DFT results

Crystal; Space group; System; Theory; Remark; Result; observed
ordered CoNiGe0.5Si1.5; Pm, no. 6; -; PBE; -; electronic density of states near the Fermi level (within about 0.2 eV) 0.366 states/eV per atom; -
GeGaSb3Te7; P3m1; -; rev-vdW-DF2; -; enthalpy of formation -0.13 eV/atom; -
lanthanum aluminum oxide (La5AlO9); P3m1, no. 156; -; AM05; -; electron effective mass m* 0.91 m_0; -
palladium platinum telluride (PdPtTe2); Pmmm, no. 47; +3% uniaxial deformation along [001], cell otherwise fixed; PBE; -; calculated VBM–CBM gap 0.00 eV; -
silver indium telluride (AgInTe2); P3m1, no. 156; -; PBE+D3(BJ); -; calculated VBM–CBM gap 0.00 eV; AgInTe2 (chalcopyrite, I-42d): band gap = 0.96 eV
titanium tantalum aluminum carbide (Ti3Ta3Al2C4); P-3m1, no. 164; shear strain of +1.5% between the [1-100] and [0001] directions; r2SCAN; -; electronic density of states near the Fermi level (within about 0.4 eV) 0.293 states/eV per atom; -
Mn; Fm-3m, no. 225; -; LDA; -; c44 197.3 GPa; -
rock-salt VN; -; -; PET-OMAD-S (machine-learned potential); -; "aggregate compressional wave velocity V_P 9.080 km s⁻¹; polycrystalline transverse sound velocity 4.906 km s⁻¹; Debye temperature from elastic constants 801.0 K"; Debye temperature = 527 K (NaCl type, 298 K, diffraction, X-ray Debye-Waller factors)
SiC; P63/mmc, no. 194; -; LDA; -; enthalpy of formation 0.52 eV/atom; SiC (3C, F-43m): formation enthalpy = -62.7 kJ/mol (298 K)
CdHgSSe; P3m1; -; RPBE; -; "c44 11.51 GPa; Hill-averaged Poisson ratio 0.353; aggregate compressional wave velocity V_P 3.186 km s⁻¹; polycrystalline transverse sound velocity 1.519 km s⁻¹; Debye temperature from elastic constants 163.6 K"; -
calcium bromide (CaBr2); -; two-dimensional crystal, at the lattice parameters of PbBr2; PBE0@PBE; -; calculated VBM–CBM gap 6.92 eV; -
Cd3S2Te; C2/m, no. 12; -; PBEsol; -; V/N 22.3 Å³/atom; -
manganese chromium gallium oxide (Mn4CrGaO7); P63/mmc, no. 194; -; r2SCAN; -; magnetic moment per atom 0.00 μ_B/atom; -
magnesium phosphide (Mg3P2); P-3m1, no. 164; -; PBEsol; -; V/N 19.2 Å³/atom; Mg3P2 (Pn-3m): volume = 20.75 Å³/atom (diffraction)
MnCoNi2 intermetallic; Pmmm, no. 47; +1% uniaxial deformation along [100]; MEAM (force field); -; V/N 11.4 Å³/atom; -
P2Se5; Fdd2, no. 43; (100) biaxial strain, ε = -1.2%; PBEsol; -; "lattice parameter along the a axis 10.14 angstrom; unit cell dimension b 22.19 angstrom; lattice constant c 6.801 angstrom; density 3.966 g/cm3; mean NN distance 2.174 angstrom; shortest center-to-vertex distance in the Se coordination polyhedron 2.086 angstrom"; -
Ta3GeSn2; P3m1, no. 156; -; SCAN; -; enthalpy of formation 0.39 eV/atom; -
ordered BaZr0.5Ti0.5O3; P4/mmm, no. 123; +2.4% biaxial (001) strain at constant perpendicular cell length; PBE; doubtful: it includes the strain energy of another functional's geometry; strain energy E_s -8.888 meV per atom; -
ordered Sc0.75In0.25N; R-3m, no. 166; -; PBEsol; -; V/N 11.5 Å³/atom; -
ordered Si3.5Ge1.5C2; R3m, no. 160; under 0.5 GPa pressure; GFN1-xTB (tight binding); -; electronic density of states near the Fermi level (within about 0.4 eV) 0.263 states/eV per atom; -
Co2FeAl intermetallic; Fm-3m, no. 225; -; PBE; doubtful: it includes the strain energy of another functional's geometry; enthalpy of formation -0.36 eV/atom; Co2FeAl (alloy, Pm-3m): formation enthalpy = -90 kJ/mol (298 K, high-temperature direct synthesis calorimetry)
ordered In0.5Ga0.5Se; -; two-dimensional crystal, in-plane ε_xx = ε_yy = +4%; HSE06; -; calculated VBM–CBM gap 1.78 eV; -
BaSe; Fm-3m; on the lattice of BaS; PBE; -; calculated minimum direct band gap 1.970 eV; unstrained BaSe (NaCl structure, Fm-3m): smallest direct gap = 3.66 eV (2 K, at X)
LuYSi2O7; C2, no. 5; -; PBE; -; electron effective mass m* 0.49 m_0; -